First-principles data

Calculations on Na4CuCl5 (space group C2/m) with r2SCAN yield a volume per atom of 22.3 Å³ per atom.
With HSE06, we obtain for Cd16Ga15SbO16N16 (space group #1) a volume per atom of 13.6 Å³ per atom.
Calculations on K4Bi2S (space group C2/m) with r2SCAN+rVV10 yield a volume per atom of 34.1 Å³ per atom.
With r2SCAN, we obtain for Gd8RhTa7O32 (space group #5) a volume per atom of 12.6 Å³ per atom.
Calculations on ZrZnGa2 (space group P4/mmm) with r2SCAN yield a volume per atom of 16.5 Å³ per atom.
With r2SCAN, we obtain for SrCaY2Co2Ru2Si4 (space group #99) a volume per atom of 20.2 Å³ per atom.
Calculations on HfTe2 (space group #165) with r2SCAN+D4 yield a volume per atom of 33.3 Å³ per atom.
Calculations on Sr3AcMnFeTi2O12 (space group #141) with r2SCAN yield a volume per atom of 11.9 Å³ per atom.
Calculations on NaAg3HfTe4 (space group #215) with r2SCAN yield a volume per atom of 32.6 Å³ per atom.
With r2SCAN+U, we obtain for FeAsO4·H2O (space group #15) a volume per atom of 10.5 Å³ per atom.
With r2SCAN+rVV10, we obtain for Ag2CdSiO4 (space group #7) a volume per atom of 13.8 Å³ per atom.
With r2SCAN, we obtain for BaHfN2 (space group #166) a volume per atom of 15.6 Å³ per atom.
Calculations on Mg4Mo2O9 (space group P-3c1) (no spin) with r2SCAN+U yield a volume per atom of 10.5 Å³ per atom.
Experiment gives Zr3Ni3Sb4 (I-43d) a volume of 18.60 Å³/atom (295 K, diffraction). With r2SCAN, we obtain for Zr3Ni3Sb4 (space group I-43d) a volume per atom of 18.8 Å³ per atom.
Calculations on Sc2TiGa (space group #164) with r2SCAN yield a volume per atom of 19.7 Å³ per atom.
Calculations on Bi4Cu4O4S5 (space group I4/mmm) with r2SCAN+rVV10 yield a volume per atom of 16.8 Å³ per atom.
With r2SCAN, we obtain for Pd2PtAl6 (space group #156) a volume per atom of 17.0 Å³ per atom.
Calculations on Sc2TaGaC2 (space group #194) with r2SCAN yield a volume per atom of 14.6 Å³ per atom.
Calculations on Ag3SbO4 (space group #76) (spin-unpolarized) with r2SCAN yield a volume per atom of 13.9 Å³ per atom.
With r2SCAN, we obtain for Sc6HfSe8 (space group #212) a volume per atom of 21.2 Å³ per atom.
With r2SCAN, we obtain for ZnWN2 (space group #194) a volume per atom of 9.8 Å³ per atom.
Calculations on Ti4CuAu3 (space group #38) with r2SCAN yield a volume per atom of 16.3 Å³ per atom.
In experiments on CsDyZnSe3 (Cmcm), the volume is 29.59 Å³/atom (153 K, diffraction). Calculations on CsDyZnSe3 (space group #63) with r2SCAN yield a volume per atom of 30.4 Å³ per atom.
In experiments on Ru2NbAl (Fm-3m), the volume is 14.43 Å³/atom (diffraction). Calculations on Ru2NbAl (space group #225) with r2SCAN yield a volume per atom of 14.6 Å³ per atom.